{"compound": "ordered ScIn₀.₅Ga₀.₅O₃", "space_group": "No. 148", "system": "R-3 configuration, 33% heteroatomic pairs", "method": "B3LYP", "calculated band gap [eV]": 5.18}
{"compound": "Zr₄NiPtGe₂Si₂", "space_group": "No. 8", "method": "DFT-HSE06", "calculated band gap [eV]": 0.00}
{"compound": "ordered Ba₂Sn₀.₇₅Ge₀.₂₅P₂", "space_group": "No. 1", "system": "(001)-plane biaxial strain: -0.8%", "method": "HSEsol", "calculated band gap [eV]": 0.80}
{"compound": "SrCu₂GeS₄", "space_group": "No. 154", "system": "+1.5% [11-20] uniaxial strain", "expt.": "unstrained SrCu2GeS4 (trigonal): band gap = 2.8 eV", "method": "DFT-HSE06", "calculated band gap [eV]": 2.54}
{"compound": "MgCu₂F₁₂", "space_group": "No. 115", "system": "at p = 2 GPa", "method": "rev-vdW-DF2", "calculated band gap [eV]": 0.23}
{"compound": "Ni₃Nb₂S₈", "space_group": "No. 164", "method": "PBEsol+DMFT", "remark": "not the ground state", "calculated band gap [eV]": 0.00}
{"compound": "LaMnO₃", "space_group": "No. 12", "expt.": "LaMnO3 (orthorhombic perovskite, Pnma): band gap = 1.3 eV", "method": "DFT-HSE06", "remark": "not the ground state", "calculated band gap [eV]": 2.39}
{"compound": "Pd₆InSn₂", "space_group": "No. 12", "method": "DFT-PBEsol", "calculated band gap [eV]": 0.00}